Simulation summary

BaSrNb2O6 in Fm-3m / anisotropic Eliashberg theory in PBEsol / anisotropic Eliashberg Tc: 0.0 K
La3Al in Pm-3m / anisotropic Eliashberg theory in PBEsol / anisotropic Eliashberg Tc: 10.5 K; vs observed: superconducting temperature = 6.06 K (roughly, by heat capacity, on a single crystal)